Calculated properties

PdCu2 in P-3m1 by PBEsol → volume 12.6 Å³/atom
tetragonal In2AlPAs2 in I-4m2 by PBE → volume 26.4 Å³/atom
trigonal Ge2Sn9C in P3m1 by PET-MAD-S 1.6 (machine-learned potential) → elastic constant C44 17.60 GPa
tetragonal barium hafnium tantalum oxide Ba2HfTaO6 in P4/mmm, -1.2% uniaxial strain along [001] by PBE → mean transverse strain 0.243 %
RuNb2N3 in P-62m by PBEsol → calculated band gap 0.00 eV
monoclinic SnGeSi10 in Cm, -1.2% biaxial strain in the (001) plane by PBEsol → lattice constant a 16.89 Å, lattice constant b 3.869 Å, lattice constant c 7.885 Å, density 3.125 g/cm³, mean distance to the nearest neighbour 2.363 Å, shortest distance from Si to its first shell of neighbours 2.340 Å
half-Heusler YPtBi, -4.5% biaxial strain in the (111) plane by PET-OMat-S (machine-learned potential) → energy relative to the unstrained cell 56.89 meV/atom, mean in-plane stress, positive in tension -8.335 GPa
tetragonal barium tantalum iridium oxide Ba2TaIrO6 in P4/mmm, +4.5% biaxial strain in the (001) plane, other dimensions held by r²SCAN → mean distance to the nearest neighbour 2.210 Å, shortest distance from Ta to its first shell of neighbours 1.935 Å, longest distance from Ta to its first shell of neighbours 2.147 Å
cubic La-Au-Cd-Cu compound LaAuCdCu in F-43m, at 6 GPa by vdW-DF-cx → calculated band gap 0.00 eV
tetragonal cadmium zinc telluride Cd2ZnTe3 in I-4m2, -3% uniaxial strain along [001] by PBE+D3(BJ) → mean electron mass 0.07 m_e
trigonal Sn2CdSeTe2 in P3m1, on the lattice of Sn2GeSeTe2 by PBEsol (remark: doubtful) → density of states within about 0.2 eV of the Fermi level 0.130 states/eV per atom
orthorhombic Li-Pb-Al-Bi compound LiPbAlBi2 in Pmmm, +3.6% biaxial strain in the (001) plane by PBEsol (remark: doubtful: the k-mesh, or the interpolation on it, may be too coarse) → density of states within about 0.2 eV of the Fermi level 0.568 states/eV per atom
NiAs-type TiS by PBEsol → density of states within about 0.2 eV of the Fermi level 0.566 states/eV per atom
tetragonal La2PbGeO6 in I4/m by MACE-MPA-0 (machine-learned potential) → energy of formation -2.41 eV/atom
trigonal Ge5S4Se6 in P-3m1 by LDA → density of states within about 0.4 eV of the Fermi level 0.254 states/eV per atom
cubic Pd-Au-Ag-In compound PdAuAgIn in F-43m, +1.5% biaxial strain in the (111) plane by MACE-MPA-0 (machine-learned potential) → energy relative to the unstrained cell 4.411 meV/atom, mean in-plane stress, positive in tension 2.545 GPa
antifluorite Mg2Sn in Fm-3m by PBE+D3 → volume 25.6 Å³/atom; vs measured: volume = 25.80 Å³/atom (diffraction)
CuAu-ordered CuInSe2, +2% uniaxial strain along [001] by LDA → calculated band gap 0.00 eV; vs measured: CuInSe2 (phase not stated): band gap = 1.04 eV (direct, p-type)
tetragonal Ni-Cd-Zn compound NiCdZn2 in P4/mmm by PET-OMat-S (machine-learned potential) → bulk modulus 79 GPa
Hf3Zr2Se10 in P-3m1 by r2SCAN+rVV10 (remark: without LO-TO splitting) → top optical phonon 268 cm-1
cubic perovskite BaRuO3, -1% uniaxial strain along [111] by revPBE → spin polarisation near the Fermi level 0.09 %
CaZnO2 in R3m, R3m order with 38% unlike pairs by HSE03 → calculated band gap 3.76 eV
orthorhombic zirconium titanium silicide ZrTi3Si4 in Pmmm by PBEsol → volume 15.0 Å³/atom
rhombohedral SnSi5C6 in R3, +1.6% biaxial strain in the (0001) plane by MACE-MPA-0 (machine-learned potential) → energy relative to the unstrained cell 8.496 meV/atom, mean in-plane stress, positive in tension 7.150 GPa
orthorhombic yttrium gallium nitride YGa3N4 in Pmmm, on the lattice of YSc3N4 by PBEsol (remark: doubtful) → density of states within about 0.2 eV of the Fermi level 0.100 states/eV per atom
Sn3Se4S2, 2D sheet, +2% uniaxial strain in its plane, at right angles to a shortest lattice vector, other dimensions held by PBEsol → calculated smallest direct gap 1.164 eV
orthorhombic GeSi7 in Pmm2, +4.5% shear strain between [100] and [010] by LDA (remark: doubtful: the gap is so narrow that the bands may be crossed or inverted) → calculated band gap 0.14 eV
hexagonal Ti6AlSiC4 in P-6m2, +1% biaxial strain in the (0001) plane by r²SCAN (remark: doubtful: the average over energy may be far from the value at the Fermi level itself, and can even change the other way) → density of states within about 0.4 eV of the Fermi level 0.296 states/eV per atom
GaAlSb2 in P-4m2 by SevenNet-0+D3(BJ) (machine-learned potential) (remark: without LO-TO splitting) → top optical phonon 310 cm-1
C54 RuAl2, -2% uniaxial strain along [100] by r²SCAN → lowest optical phonon at the zone centre (negative if imaginary) 142.0 cm⁻¹
trigonal Co-Al compound CoAl2 in P-3m1, at 2 GPa by LDA → volume 12.8 Å³/atom
monoclinic HfTi2SiO8 in C2/m by SCAN → hole mass (harmonic mean over directions) 2.303 m_e